We ran MS2 on Sn3SiC4 in P-43m (+1% biaxial strain in the (001) plane) and found that its hole conductivity effective mass (directional harmonic mean) is 0.501 mₑ.
We ran DFT (r2SCAN) on Ge3SiO8 in C2/m (uniaxial strain ∥ [001]: +1%) and found that its hole conductivity effective mass (directional harmonic mean) is 1.309 mₑ, its energy difference ΔE with respect to the unstrained lattice is 0.641 meV/atom and its uniaxial tensile stress (negative in compression) is 2.467 GPa.
We ran DFT (r2SCAN) on Pb3Sn2Se2Te3 in I4mm (+3% strain along [110], no Poisson relaxation) and found that its hole conductivity effective mass (directional harmonic mean) is 0.165 mₑ.
When beta-NaFeO2-type ZnGeN2 (+2% biaxial strain in (001), no Poisson relaxation) is calculated with DFT (PBE), the hole conductivity effective mass (directional harmonic mean) is 0.379 mₑ, the energy difference ΔE with respect to the unstrained lattice is 10.95 meV/atom and the average in-plane stress (σxx + σyy)/2 (tensile > 0) is 7.331 GPa.
Measurements on unstrained CuAlO2 (delafossite 3R, R-3m) find a hole mass of 0.6 m_e (single crystal, in the basal plane, 300 K, ARPES). When delafossite CuAlO2 in R-3m (+1.6% biaxial strain in the (0001) plane, other dimensions held) is calculated with DFT (PBE) (remark: doubtful), the hole conductivity effective mass (directional harmonic mean) is 2.717 mₑ.
When the magnesium zinc scandium selenide MgZnSc4Se8 in F-43m (biaxial ε∥ = -3%, (001) plane) is calculated with DFT (PBEsol), the hole conductivity effective mass (directional harmonic mean) is 0.323 mₑ, the energy difference ΔE with respect to the unstrained lattice is 9.899 meV/atom and the average in-plane stress (σxx + σyy)/2 (tensile > 0) is -2.237 GPa.
When ZrGeO4 in R-3m (+3.6% [1-100]/[0001] shear strain) is calculated with DFT (LDA) (remark: doubtful), the hole conductivity effective mass (directional harmonic mean) is 2.323 mₑ.
When Cd3Mg2S4Se in R3m is calculated with DFT (PBE), the hole conductivity effective mass (directional harmonic mean) is 0.430 mₑ.
When InBAlN3 in P3m1 is calculated with DFT (PBE), the hole conductivity effective mass (directional harmonic mean) is 0.558 mₑ.
We ran DFT (PBE) on the yttrium tantalum oxide YTaO4 in P-4m2 and found that its hole conductivity effective mass (directional harmonic mean) is 1.494 mₑ.
When the barium zirconium oxide BaZrO3 in I4/mcm is calculated with DFT (PBE) (remark: doubtful), the hole conductivity effective mass (directional harmonic mean) is 1.249 mₑ.
We ran DFT (PBEsol) on the lithium tantalum niobium oxide Li2TaNbO6 in R-3 and found that its hole conductivity effective mass (directional harmonic mean) is 1.691 mₑ, its GH is 99.43 GPa, its aggregate Young's modulus Y (VRH) is 244.0 GPa, its elastic constant C11 is 270.4 GPa and its elastic constant C12 is 51.84 GPa.